First-principles data

[SevenNet-0 (machine-learned potential)] Si5Ge7N16 [P1]: bulk modulus = 176 GPa
[PET-OMat-S (machine-learned potential)] Fe6AlAsN2 [I-42m], neutral Al-on-Fe antisite (13-fold site), 40-atom cell, from the pure elements: formation energy = 0.5 eV
[HSE06@PBE] H-LaBO3 (010) [P21/m], slab thickness = 7.7 Å: computed band gap = 6.1 eV
[LDA] Na2PS3 (110) [C2/m], slab thickness = 16.7 Å: ionization energy = 4.8 eV
[PBEsol] alpha-quartz GeO2 [P3121]: volume = 14 Å³/atom; vs experiment: volume 13.54 Å³/atom (298 K, diffraction)
[PBE] Nb3N5 [Cmcm]: computed band gap = 0.8 eV
[optB86b-vdW] TaWSi4 (010) [Cmmm], slab thickness = 8.0 Å: density of states within about 0.2 eV of the Fermi level = 0.383 states/eV per atom
[PBE+D3(BJ)] Ta3NbS8 [Cm], neutral Ta vacancy (site 1 of 2), 24-atom cell, from the pure elements: formation energy = 5.9 eV
[PBEsol] RuAl [P213] (remark: doubtful: it includes the strain energy of another functional's geometry): formation energy = -0.4 eV/atom; vs experiment: RuAl (Pm-3m): formation enthalpy -124 kJ/mol (give or take 0.017, by direct synthesis calorimetry)
[PBEsol] Ta5As4 (110) [I4/m], slab thickness = 6.9 Å: density of states within about 0.2 eV of the Fermi level = 0.469 states/eV per atom
[PBEsol] TiPdSi2 (010) [P21/m], slab thickness = 5.3 Å: mean distance to the nearest neighbour = 2.425 Å, distance between the film's outermost nuclei = 3.966 Å, shortest distance between two atoms = 2.365 Å
[PBEsol] HfTiO4 [P21/m], neutral Ti-on-Hf antisite, 24-atom cell: mean outward shift of the defect site's first shell of neighbours = -0.092 Å, largest shift of a host atom = 0.157 Å